r2SCAN gives PtIr in R$\bar{3}$m, No. 166 (biaxial ε$_∥$ = +1.5%, (10$\bar{1}$0) plane) (remark: without LO-TO splitting) a maximum zone-center phonon frequency (no LO-TO splitting) of 184 cm-1.
GFN1-xTB (tight binding) predicts that ordered GaP$_{0.75}$Sb$_{0.25}$ in Cm, No. 8 (remark: without LO-TO splitting) has a maximum zone-center phonon frequency (no LO-TO splitting) of 328 cm-1.
PET-OMat-S (machine-learned potential) predicts that Sn3P4 in P63/m (remark: without LO-TO splitting) has a maximum zone-center phonon frequency (no LO-TO splitting) of 355 cm-1.
SevenNet-0 (machine-learned potential) predicts that tetragonal perovskite barium titanate (biaxial ε$_∥$ = -1.5%, (100) plane) (remark: without LO-TO splitting) has a maximum zone-center phonon frequency (no LO-TO splitting) of 577 cm-1. When unstrained BaTiO3 (tetragonal perovskite, P4mm) is measured, the highest zone-centre phonon is 520 cm⁻¹ (powder, 300 K, Raman spectroscopy).
PBE+D3(BJ) predicts that ordered MoSSe$_{0.5}$Te$_{0.5}$ in P3m1, No. 156 (remark: without LO-TO splitting) has a maximum zone-center phonon frequency (no LO-TO splitting) of 428 cm-1.
PBEsol predicts that PtAu in P4/mmm, No. 123 (remark: without LO-TO splitting) has a maximum zone-center phonon frequency (no LO-TO splitting) of 175 cm-1.
PBE gives chalcopyrite silver aluminum selenide in I$\bar{4}$2d, No. 122 (remark: without LO-TO splitting) a maximum zone-center phonon frequency (no LO-TO splitting) of 343 cm-1.
PET-MAD-S 1.6 (machine-learned potential) predicts that GePb$_3$C$_3$Sn in Pm, No. 6 (remark: without LO-TO splitting) has a maximum zone-center phonon frequency (no LO-TO splitting) of 494 cm-1.
SevenNet-l3i5 (machine-learned potential) gives Cs2Zn3N2Te in P6/mmm (remark: without LO-TO splitting) a maximum zone-center phonon frequency (no LO-TO splitting) of 696 cm-1.
EAM (force field) predicts that Ta$_3$W$_4$ in C2/m, No. 12 (remark: without LO-TO splitting) has a maximum zone-center phonon frequency (no LO-TO splitting) of 195 cm-1.
LDA predicts that indium monotelluride (InTe) in Fm$\bar{3}$m, No. 225 (+1% biaxial strain parallel to (001), zero out-of-plane strain) (remark: without LO-TO splitting) has a maximum zone-center phonon frequency (no LO-TO splitting) of 96 cm-1.
PET-OMat-S+D3(BJ) (machine-learned potential) gives ordered Mg$_{0.25}$Zn$_{0.75}$O in I$\bar{4}$2m, No. 121 (biaxial ε$_∥$ = +3%, (100) plane) (remark: without LO-TO splitting) a maximum zone-center phonon frequency (no LO-TO splitting) of 530 cm-1.
GFN1-xTB (tight binding) predicts that GeSi3 in R3m (+1.5% biaxial strain in the (0001) plane, other dimensions held) (remark: without LO-TO splitting) has a maximum zone-center phonon frequency (no LO-TO splitting) of 413 cm-1. Experimentally, Si0.75Ge0.25 (diamond-type random alloy, Fd-3m) has a highest zone-centre phonon of 502 cm⁻¹ (film, 300 K, Raman scattering).
PBEsol predicts that a free-standing 2D crystal of GeBi$_2$Te$_4$ (biaxially strained in plane by -0.5%) (remark: without LO-TO splitting) has a maximum zone-center phonon frequency (no LO-TO splitting) of 184 cm-1.
r2SCAN+rVV10 gives hafnium ditelluride (HfTe$_2$) in P$\bar{3}$m1, No. 164 (-3% strain applied along the [1$\bar{1}$00] axis) (remark: without LO-TO splitting) a maximum zone-center phonon frequency (no LO-TO splitting) of 185 cm-1.
rVV10 gives ordered W$_{0.5}$Mo$_{0.5}$S$_2$ in P$\bar{6}$m2, No. 187 (remark: without LO-TO splitting) a maximum zone-center phonon frequency (no LO-TO splitting) of 444 cm-1.